DFT results

With PBEsol, we obtain for a (10-10)-oriented film of GaPt2Y (thickness: approx. 11 Å, indexing: ordered cell) a vacuum work function of 3.76 eV.

With MACE-MPA-0 (machine-learned potential), we obtain for hexagonal Zn4NiY (space group P-6m2) a stiffness matrix element C44 of 55.84 GPa and a Poisson's ratio (Hill) of 0.261.

With PBEsol+DMFT, we obtain for tetragonal Sn2Mo (space group I4/mcm) a largest lasting magnetic moment of any d shell in the paramagnetic regime of 0.158 μ_B and a largest instantaneous d-shell magnetic moment of 1.745 μ_B.

With HSE06, we obtain for the (11-20) surface of NaIBr2 (space group P63/mmc) (6.9 Å film) an average distance from each atom to its closest neighbor of 2.757 Å, a distance between the top and bottom atomic planes of the slab of 4.745 Å and a shortest interatomic contact of 2.690 Å.

With AM05, we obtain for BeMg2TeSeS (space group Cm) (remark: doubtful: it includes the strain energy of another functional's geometry) an enthalpy of mixing ΔH_mix from the Cm end members BeMg2Te2Se and BeMg2SeS2 of -16.69 meV atom⁻¹.

With HSE06, we obtain for the (11-20) surface of KHBr2 (space group P63/mmc) (5.1 Å film) a calculated band gap Eg of 5.83 eV.

Calculations on orthorhombic GaY3Se2 (space group Immm) with r2SCAN yield a ΔHf of -1.67 eV per atom.

Calculations on trigonal ordered Na0.5Li0.5BeP (space group P-3m1) with HSE06 yield a calculated maximum gap around the Fermi energy of 2.244 eV and a calculated HOMO-LUMO gap of 2.244 eV.

Calculations on a (001)-oriented surface of orthorhombic NbScB3 (space group Cmcm) (6.2 Å thin film) with r2SCAN yield a vacuum work function of 3.70 eV.

With PET-OMat-S (machine-learned potential), we obtain for a neutral missing tungsten atom in tetragonal Pd6FeW (space group P4/mmm) (32-atom simulation cell, with respect to the elemental phases) a formation energy E_f of -0.07 eV.

Calculations on a (010)-oriented surface of monoclinic ZnLiNaSe2 (space group C2/m) (6.1 Å thin film) with HSE06 yield a calculated direct band gap of 2.072 eV.

With HSE06, we obtain for a (100)-oriented surface of monoclinic LaBS3 (space group P21/m) (15.1 Å thin film) a calculated band gap Eg of 2.56 eV. As measured, bulk LaBS3 (Pna21) has a band gap of 3.18 eV.

Calculations on Sc3Sb2Te (space group P63/mmc) with r2SCAN yield a cell length a of 4.168 Å and a unit cell dimension c of 20.36 Å.

Calculations on strontium substituting for potassium in orthorhombic KCsSb3 (space group Fmmm) (1/6 substitution) with OFR2 (remark: doubtful: it includes the strain energy of another functional's geometry) yield a substitutional energy of -0.94 eV.

With PBEsol, we obtain for a neutral missing tungsten atom (4-fold site) in tetragonal W3B2 (space group P4/mbm) (supercell size: 30 atoms) a density of states within about 0.4 eV of the Fermi energy of 0.408 states/eV per atom.

With r2SCAN-L, we obtain for hexagonal AlAuHf (space group P-6m2) a density of states within about 0.2 eV of the Fermi energy of 0.469 states/eV per atom and an average band velocity magnitude at EF of 5.199 10⁵ m/s.

With PET-MAD-S 1.6 (machine-learned potential), we obtain for zirconium substituting for scandium (site 3 of 3) in rhombohedral In2Sc3Y2N7 (space group R3m) (1/9 substitution) a substitutional energy of -0.10 eV.

With PBEsol, we obtain for Cs2KRhF6 (space group Fm-3m) a calculated maximum gap around the Fermi energy of 2.103 eV and a calculated HOMO-LUMO gap of 2.103 eV.

With HSE06, we obtain for indium substituting for gallium in orthorhombic GaSc3O6 (space group Cmc21) (1/4 substitution) a calculated maximum gap around the Fermi energy of 5.196 eV and a calculated HOMO-LUMO gap of 5.196 eV.

Calculations on tetragonal Co4ScLa3Ge2Si2 (space group I4mm) with r2SCAN yield a bulk modulus B0 of 57 GPa.

With r2SCAN, we obtain for monoclinic Cd4PbS3Se2 (space group C2/m) (remark: doubtful: the k-points may have missed a band edge, or a crossing of bands) a calculated maximum gap around the Fermi energy of 0.832 eV and a calculated HOMO-LUMO gap of 0.832 eV.

With optB86b-vdW, we obtain for monoclinic ZnAg2SiO4 (space group Pc) a calculated maximum gap around the Fermi energy of 0.638 eV and a calculated HOMO-LUMO gap of 0.638 eV.

With HSE06, we obtain for vanadium substituting for hafnium in tetragonal Pd9Hf2La (space group P4/mmm) (1/4 substitution) a density of states within about 0.4 eV of the Fermi energy of 0.148 states/eV per atom, a spin polarisation in the vicinity of the Fermi level of 5.63 %, a total magnetic moment per cell of 2.246 μ_B and a maximum local spin moment of 2.108 μ_B.

With r2SCAN+rVV10, we obtain for Cu substituting for Ag in Mg4Pt2Ag (space group R-3m) (1 in 4) a density of states within about 0.4 eV of the Fermi energy of 0.327 states/eV per atom.